When a 2D sheet of Bi3Ge2SbTe8 is calculated with HSE06@PBE, the EA is 3.92 eV. When C2TaZr (space group P4/mmm) ([001], [110] shear strain component = +2.25%) is calculated with PBEsol, the lowest ω_opt(Γ) (< 0 if imaginary) is 193.5 1/cm. When sodium antimonate (space group R3c) is calculated with MACE-MPA-0+D3(BJ) (machine-learned potential) (remark: without LO-TO splitting), the highest Γ-point phonon frequency is 804 1/cm. When cubic FeSbV is calculated with PBE, the calculated density is 7.819 g/cm^3, the average nearest-neighbor distance ⟨dNN⟩ is 2.507 Å, the length of lattice vector a is 5.790 Å and the mean bond length between the V site and its 4 nearest neighbours is 2.507 Å. In the lab, it shows a = 5.83 Å (half-Heusler). We ran Stillinger-Weber (force field) on a 2D sheet of SSeW (biaxial in-plane strain ε = +1.2%) and found that its lowest ω_opt(Γ) (< 0 if imaginary) is 201.0 1/cm. When La5O9Y (space group R3) is calculated with rSCAN (remark: doubtful: it includes the strain energy of another functional's geometry), the ΔHf is -3.77 eV/atom. When Sc2TiSiO7 (space group Cm) is calculated with r²SCANh, the computed Eg^dir is 5.512 eV. When Fe2Co3Ni3 (space group P-4m2) is calculated with PBEsol, the ΔHf is -0.04 eV/atom. We ran PBEsol on MnFe2Al (space group I4/mmm) (-0.75% biaxial strain in the (100) plane) and found that its cell volume per atom is 10.8 A^3/atom. We ran LDA (VWN) on cubic gallium nitride and found that its computed Eg^dir is 1.777 eV. As measured, GaN (F-43m) has a band gap of 3.27 eV (zincblende, direct). We ran PBEsol on ordered In0.5Ga0.5Sb (space group P3m1) (ε_biax = +1% in the (0001) plane) and found that its length of lattice vector a is 4.499 Å, its c is 7.317 Å, its calculated density is 5.542 g/cm^3, its average nearest-neighbor distance ⟨dNN⟩ is 2.709 Å, its shortest In nearest-neighbour distance is 2.791 Å and its longest In–X distance (X = first-shell neighbor) is 2.826 Å. When Co3Ga3MnPb (space group R3) ((0001) plane strained biaxially by +2%, remaining dimensions unchanged) is calculated with PW91 (remark: doubtful), the electronic density of states near the Fermi level (within about 0.2 eV) is 0.460 states/eV per atom and the spin polarization P close to the Fermi level is -16.98 %. When C (space group Fd-3m) (+2% biaxial strain in the (110) plane) is calculated with PBEsol+D3(BJ), the computed Eg^dir is 5.038 eV. In the lab, unstrained C (Fd-3m) shows a smallest direct gap of 7.3 eV (ultraviolet reflectance with Kramers-Kronig analysis). We ran MACE-MPA-0 (machine-learned potential) on GeMg2O8SiZn2 (space group Imm2) and found that its ΔHf is -2.27 eV/atom. We ran PBEsol on AsIn3Sb2 (space group I-4m2) and found that its lowest ω_opt(Γ) (< 0 if imaginary) is 35.53 1/cm. We ran r²SCAN+rVV10 on 6H-CdI2 (space group P-3m1) (+3% biaxial strain in the (0001) plane) and found that its computed Eg^dir is 2.666 eV. As measured, CdI2 (P63mc) has a smallest direct gap of 3.8 eV (at an unstated temperature, by optical reflectivity, on a single crystal). When MoO9W2 (space group Cmmm) is calculated with PBE (remark: doubtful: it includes the strain energy of another functional's geometry), the ΔHf is -2.05 eV/atom. When YScTi2O6 (space group P21/c) is calculated with MACE-MPA-0 (machine-learned potential), the ΔHf is -3.18 eV/atom. When Sn2SSe3 (space group P-3m1) (at 1.5 GPa) is calculated with r²SCAN+D3(BJ), the cell volume per atom is 24.3 A^3/atom. When Al2InN6Sc3 (space group C2/m) is calculated with PBEsol, the ΔHf is -1.31 eV/atom. We ran HSE06 on calcium magnesium silicide (space group Pnma) and found that its computed energy band gap is 0.27 eV. Experimentally, it has a band gap of 0.26 eV (photoemission). When InGaAlAs3 (space group P3m1) is calculated with PET-MAD-S 1.6 (machine-learned potential), the ΔHf is -0.45 eV/atom. When ordered Zr0.75Ti0.25O2 (space group I-42m) (ε_biax = -1.5% in the (001) plane) is calculated with MACE-MPA-0 (machine-learned potential), the cell volume per atom is 11.3 A^3/atom. When ordered Si0.5Ge0.5 (space group Pm) is calculated with LAK (remark: doubtful: it includes the strain energy of another functional's geometry), the energy difference ΔE with respect to the wurtzite phase is -28.85 meV per atom.